Computed values

- MoCr2ZrN4 (P3m1, trigonal): PET-OMat-S (machine-learned potential) (remark: not the ground state) volume per atom 10.0 Å3/atom
- HfTiPb2O6 (Pmm2, orthorhombic): DFT (PBE) volume per atom 14.1 Å3/atom
- Ni3PtSi4 (Pm, monoclinic), (001) plane strained biaxially by +0.75%: SevenNet-l3i5 (machine-learned potential) volume per atom 13.0 Å3/atom
- CrSi (P63/mmc), no spin: DFT (PBE) volume per atom 16.3 Å3/atom [experimental value: CrSi (P213): volume = 12.33 Å³/atom (diffraction)]
- NiPdGeSi (Pm, monoclinic), under 3 GPa: r2SCAN meta-GGA volume per atom 13.8 Å3/atom
- Co2IrTiSi4 (Pm, monoclinic): DFT (PBEsol) volume per atom 12.4 Å3/atom
- In4Se3S (P3m1): r2SCAN+D3(BJ) volume per atom 28.9 Å3/atom
- MgMnF4 (Cmmm), +2% uniaxial strain along [010]: DFT (PBE) volume per atom 12.7 Å3/atom
- HfZn4SiO8 (I-4, tetragonal): DFT (PBE) volume per atom 12.9 Å3/atom
- Ge9Sn2Si (Cm, monoclinic), uniaxial strain ∥ [001]: -0.75%: DFT-LDA volume per atom 23.6 Å3/atom
- Pd4LuP2 (P42/mnm, tetragonal): DFT (PBEsol) volume per atom 15.4 Å3/atom
- ordered Ba0.75Sr0.25O (Pm-3m, cubic): DFT (PBE) volume per atom 20.9 Å3/atom
- CaZnAsI (P3m1): PET-MAD-S 1.6+D3(BJ) (machine-learned potential) volume per atom 31.3 Å3/atom
- Ti2SrPbO6 (Amm2, orthorhombic): DFT (PBEsol) volume per atom 12.1 Å3/atom
- Co5Ru3 (Pmm2, orthorhombic): MACE-MPA-0 (machine-learned potential) volume per atom 12.2 Å3/atom
- ordered CdS0.2Te0.8 (R3m, rhombohedral): PET-OMat-S (machine-learned potential) volume per atom 34.2 Å3/atom